HfRuTiSi2 (I-4m2), on the lattice of HfRuNiSi2
functional: HSE06
calculated band gap: 0.00 eV

AlVO4 (P2/c), at 3 GPa
functional: RS-DDH
calculated band gap: 2.89 eV

ZnTe (zinc telluride) (No. 160)
functional: r2SCAN
volume per atom: 28.6 Å^3/atom
experiment: ZnTe (F-43m): volume = 28.22 Å³/atom (diffraction)

HgSn2ZnTe4 (C2/m)
functional: HSE06
calculated band gap: 0.00 eV

PtS10Sn2Zr2 (No. 164)
functional: HSE06+D3(BJ)
remark: without LO-TO splitting
maximum zone-center phonon frequency (no LO-TO splitting): 384 cm⁻¹

CMoNTi (No. 164)
functional: HSE12
calculated band gap: 0.00 eV

Mo3N4V (No. 187), sheared by +2.4% between the [0001] and [1-100] axes
functional: PET-OMat-S (machine-learned potential)
strain energy Es: 4.080 meV atom⁻¹
τ: 5.550 GPa

IrPt3 (No. 47)
functional: r2SCAN
formation energy per atom: 0.06 eV/atom

Ti2Te (I4/mmm)
functional: AM05
formation energy per atom: -0.48 eV/atom

NbAgCoNi3 (R3m)
functional: PBEsol
incompressibility: 227 GPa

Mo4TaW (No. 38)
functional: PET-OMat-S (machine-learned potential)
isotropic shear modulus μ (Hill approximation): 108.3 GPa
E_VRH: 283.8 GPa
maximum phonon frequency at Γ (simulation cell): 244.3 cm⁻¹
enthalpy of mixing ΔH_mix from the Cmmm end members Ta5W and Mo5W: -81.51 meV atom⁻¹
Hill-averaged Poisson ratio: 0.311
aggregate compressional wave velocity VP: 5.553 km/s

Ag4HfSc (No. 123)
functional: r2SCAN
remark: doubtful
free-carrier plasma energy in the c direction: 1.756 eV
out-of-plane (c-axis) ρλ product: 89.63 10⁻¹⁶ Ω m²

MgRh2Si (Fm-3m)
functional: PBEsol
mean density of states in a window of roughly ±0.2 eV centred on EF: 0.343 states/eV per atom
average vF: 4.431 10⁵ m/s
direction-averaged Drude plasma frequency: 4.622 eV
ρ × λ (directional average): 17.29 10⁻¹⁶ Ω m²

Rb2Ag2ThO4 (C2/m)
functional: r2SCAN
electron band mass: 0.61 m0

full-Heusler Co2GaMn, under biaxial strain of +2% in the (111) plane, other dimensions fixed
functional: vdW-DF-cx
mean density of states in a window of roughly ±0.2 eV centred on EF: 0.645 states/eV per atom
average vF: 1.824 10⁵ m/s
spin polarization near EF: 64.91 %
max. atomic spin moment ms: 2.768 μ_B
experiment: unstrained Co2GaMn (L21, Fm-3m): ordered moment = 3 μB (for Mn)

3R-tungsten(IV) sulfide, under 2 GPa
functional: mBEEF
calculated minimum direct band gap: 1.923 eV
experiment: WS2 (3R, R3m) at ambient pressure: smallest direct gap = 2.06 eV (77 K, A exciton transition energy, exciton binding not added)